Calculations on RbKLi2Mn4As4 (#8) with r2SCAN yield a theoretical direct band gap of 0.84 eV.

With r2SCAN+rVV10, we obtain for MgBe3Se3S (#6) a theoretical direct band gap of 4.03 eV.

With HSE06, we obtain for RbNbO3 (#84) a theoretical direct band gap of 4.20 eV.

Calculations on CuAl2VN4 (#121) with r2SCAN yield a theoretical direct band gap of 1.19 eV.

Calculations on langasite-type Sr3Al3TaSi2O14 with HSE06 yield a theoretical direct band gap of 6.50 eV.

Calculations on BaSrLaAlO5 (#69) with HSE06 yield a theoretical direct band gap of 5.00 eV, a ρ_calc of 5.84 g/cm^3 and a formation energy ΔE_cp relative to the most competing phases of 8 meV per atom.

With HSE06, we obtain for Mg3HgSn2Se8 (C2/m) a theoretical direct band gap of 0.85 eV.

Calculations on (C6H10N2)Br2 (#2) with HSE06 yield a theoretical direct band gap of 4.86 eV and a bandgap calculated with spin–orbit coupling (SOC) of 4.71 eV.

With HSE06, we obtain for MnTi4O10 (#88) a theoretical direct band gap of 3.45 eV.

With HSE06, we obtain for SnGeO2F4 (#2) a theoretical direct band gap of 4.21 eV and a bandgap calculated with spin–orbit coupling (SOC) of 4.04 eV.

With HSE06, we obtain for SbAs3Se6 (#11) a theoretical direct band gap of 1.08 eV.

With HSE06, we obtain for MgZrO3 (R-3) a theoretical direct band gap of 6.25 eV.

With HSE06, we obtain for GaAl3N4 (Cm) a theoretical direct band gap of 4.89 eV and a bandgap calculated with spin–orbit coupling (SOC) of 4.89 eV. When Al0.75Ga0.25N (alloy, wurtzite, P63mc) is measured, the band gap is 5.25 eV (film, 300 K, deep-UV photoluminescence). When GaAl3N4 (alloy, P63mc) is measured, the band gap is 5.2 eV (film, doped, 295 K, photoluminescence).

Calculations on B3AsP2 (#156) with HSE06 yield a theoretical direct band gap of 3.26 eV and a bandgap calculated with spin–orbit coupling (SOC) of 1.47 eV.

Calculations on Si(CN2)2 (#98) with HSE06 yield a theoretical direct band gap of 5.47 eV.

Calculations on Gd3O(CO3)3(OH) (#5) with HSE06 yield a theoretical direct band gap of 6.31 eV.